With HSE06, we obtain for Ti6CoSe2 (No. 189) a DOS near E_F (about ±0.2 eV) of 0.449 states/eV per atom.
With optB86b-vdW, we obtain for ZrSn2Te6 (C2/m) a DOS near E_F (about ±0.2 eV) of 0.646 states/eV per atom.
With BLYP, we obtain for TiAu5 (Cmmm) (at 10 GPa) a DOS near E_F (about ±0.2 eV) of 0.713 states/eV per atom, a DOS spin polarization near E_F of 26.95 % and a maximum site-projected spin moment of 0.534 μ_B.
With rev-vdW-DF2, we obtain for Sr3InO (Pm-3m) (+2% biaxial strain in the (001) plane, other dimensions held) a DOS near E_F (about ±0.2 eV) of 0.931 states/eV per atom, a strain-induced change in total energy of 5.505 meV per atom and a mean in-plane normal stress in the tension-positive convention of 1.549 GPa.
With r²SCAN+SOC, we obtain for LaPtPb3 (No. 107) a DOS near E_F (about ±0.2 eV) of 0.354 states/eV per atom.
Calculations on Ti3W5 (Pmm2) with PBEsol yield a DOS near E_F (about ±0.2 eV) of 1.099 states/eV per atom, a G_VRH of 37.32 GPa, an E_VRH of 106.3 GPa, an isotropic Poisson ratio (VRH) of 0.424, a longitudinal sound velocity v_l (polycrystalline) of 4.516 km/s and an aggregate shear-wave velocity V_S of 1.640 km/s.
With r²SCAN+SOC, we obtain for Zr2InN (P63/mmc) (+1% biaxial strain in the (11-20) plane) a DOS near E_F (about ±0.2 eV) of 0.408 states/eV per atom.
With SCAN, we obtain for TiNbRu3Ag (No. 38) a DOS near E_F (about ±0.2 eV) of 0.571 states/eV per atom.
Calculations on tantalum digermanide (No. 139) with PBEsol yield a DOS near E_F (about ±0.2 eV) of 0.273 states/eV per atom, a mean Fermi velocity ⟨v_F⟩ of 7.889 10⁵ m/s, an unscreened plasma energy averaged over polarisation directions of 5.677 eV, an in-plane Drude plasma frequency of 6.094 eV, a bare c-axis plasma frequency ω_p,c of 4.734 eV and a ρ × λ (directional average) of 13.61 10⁻¹⁶ Ω m².
With PBEsol, we obtain for SrPd2Zn (No. 166) a DOS near E_F (about ±0.2 eV) of 0.335 states/eV per atom, a mean Fermi velocity ⟨v_F⟩ of 7.008 10⁵ m/s, a G_VRH of 28.26 GPa, an E_VRH of 73.00 GPa, an elastic modulus C11 of 131.7 GPa and an elastic modulus C12 of 46.52 GPa.
With r²SCAN+rVV10, we obtain for MoCu2 (C2/c) a DOS near E_F (about ±0.2 eV) of 0.592 states/eV per atom.
Calculations on Co2Zn2Ge (No. 164) (under uniaxial strain of -2.4% in the [11-20] direction) with HISS yield a DOS near E_F (about ±0.2 eV) of 0.344 states/eV per atom, a strain-induced change in total energy of 4.345 meV per atom and a uniaxial tensile stress (negative in compression) of -4.182 GPa.
Calculations on cubic perovskite BaFeO3 with HSE06 yield a DOS near E_F (about ±0.2 eV) of 0.091 states/eV per atom, a DOS spin polarization near E_F of 100 % and a maximum site-projected spin moment of 3.723 μ_B.
Calculations on Ga2Al2N3P (No. 156) (under uniaxial strain of +2.4% in the [1-100] direction) with MGGAC yield a DOS near E_F (about ±0.2 eV) of 0.027 states/eV per atom.
With HSE06, we obtain for delta-AuSn (under uniaxial strain of +0.5% in the [11-20] direction) a DOS near E_F (about ±0.2 eV) of 0.305 states/eV per atom and a mean Fermi velocity ⟨v_F⟩ of 12.61 10⁵ m/s.
Calculations on ScTiInAl (No. 139) (constrained to the ZrScInAl lattice) with LDA yield a DOS near E_F (about ±0.2 eV) of 1.149 states/eV per atom, a DOS spin polarization near E_F of -2.45 % and a maximum site-projected spin moment of 0.414 μ_B.
With BEEF-vdW, we obtain for Sc2HfTe4 (No. 65) (ε_biax = +2% in the (001) plane, all other strains zero) a DOS near E_F (about ±0.2 eV) of 0.690 states/eV per atom, a strain-induced change in total energy of 7.249 meV per atom and a mean in-plane normal stress in the tension-positive convention of 1.944 GPa.
With r2SCAN, we obtain for HfPd6Zn (No. 123) (under biaxial strain of -0.75% in the (001) plane) a DOS near E_F (about ±0.2 eV) of 0.716 states/eV per atom, a strain-induced change in total energy of 0.751 meV per atom and a mean in-plane normal stress in the tension-positive convention of -1.133 GPa.
Calculations on fluorite-type PtGa2 (No. 225) (under uniaxial strain of +2% in the [001] direction, other dimensions fixed) with TPSS yield a DOS near E_F (about ±0.2 eV) of 0.404 states/eV per atom, a mean Fermi velocity ⟨v_F⟩ of 10.05 10⁵ m/s, a strain-induced change in total energy of 2.708 meV per atom and a uniaxial tensile stress (negative in compression) of 2.647 GPa.
Calculations on WTiO4 (Imm2) with r2SCAN yield a DOS near E_F (about ±0.2 eV) of 0.285 states/eV per atom.
With MS-PBEl, we obtain for Co2NiGe2 (No. 160) (under uniaxial strain of +1.6% in the [11-20] direction) a DOS near E_F (about ±0.2 eV) of 0.523 states/eV per atom.
With PBEsol, we obtain for AuCdAs (No. 156) a DOS near E_F (about ±0.2 eV) of 0.411 states/eV per atom, a mean Fermi velocity ⟨v_F⟩ of 8.323 10⁵ m/s, an elastic modulus C11 of 86.38 GPa, an elastic modulus C12 of 76.37 GPa, an elastic modulus C13 of 65.36 GPa and an elastic modulus C33 of 74.41 GPa.
With LDA, we obtain for TiMoS3Se (No. 156) a DOS near E_F (about ±0.2 eV) of 0.358 states/eV per atom.
Calculations on Pd4Ga (Cmmm) with LDA yield a DOS near E_F (about ±0.2 eV) of 0.567 states/eV per atom.
With r2SCAN, we obtain for Cu (R-3m) a DOS near E_F (about ±0.2 eV) of 0.288 states/eV per atom, a mean Fermi velocity ⟨v_F⟩ of 10.73 10⁵ m/s, a G_VRH of 57.68 GPa, an E_VRH of 154.7 GPa, a structural energy difference ΔE relative to the fcc phase of 6.35 meV per atom and an isotropic Poisson ratio (VRH) of 0.341. Measurements on Cu (Fm-3m) find a shear modulus of 47.3 GPa and a Poisson's ratio of 0.343 (rolled). Measurements on Cu (fcc, Fm-3m) find a Young's modulus of 129.8 GPa.
With HSE06, we obtain for SrPd2As2 (No. 139) (constrained to the SrCo2As2 lattice) (remark: doubtful: it relaxed to a cell whose proportions differ from the given one's by over 8%) a DOS near E_F (about ±0.2 eV) of 0.301 states/eV per atom.
With vdW-DF-cx, we obtain for NbTiGe (I4/mmm) (on the lattice of NbNiGe) a DOS near E_F (about ±0.2 eV) of 0.757 states/eV per atom.
Calculations on Cd5Ag (P-6m2) (on the lattice of Au5Ag) with HSE06 (remark: doubtful) yield a DOS near E_F (about ±0.2 eV) of 0.214 states/eV per atom.
With PBEsol, we obtain for Ba3AlO (Pm-3m) a DOS near E_F (about ±0.2 eV) of 0.945 states/eV per atom, a G_VRH of 18.09 GPa, an E_VRH of 46.61 GPa, an elastic modulus C11 of 59.81 GPa, an elastic modulus C12 of 25.22 GPa and an elastic modulus C44 of 18.63 GPa.
Calculations on SrZn2P (I-4m2) with LDA yield a DOS near E_F (about ±0.2 eV) of 0.352 states/eV per atom and a mean Fermi velocity ⟨v_F⟩ of 5.602 10⁵ m/s.
With PBEsol, we obtain for ordered PbSi0.25Ge0.75 (No. 160) a DOS near E_F (about ±0.2 eV) of 0.387 states/eV per atom.
Calculations on Fe2CoGe (P4/mmm) (-1% biaxial strain in the (100) plane) with r²SCAN+rVV10 yield a DOS near E_F (about ±0.2 eV) of 0.676 states/eV per atom, a mean Fermi velocity ⟨v_F⟩ of 4.050 10⁵ m/s, a DOS spin polarization near E_F of -48.06 %, a maximum site-projected spin moment of 2.870 μ_B, a strain-induced change in total energy of 1.529 meV per atom and a mean in-plane normal stress in the tension-positive convention of -1.947 GPa.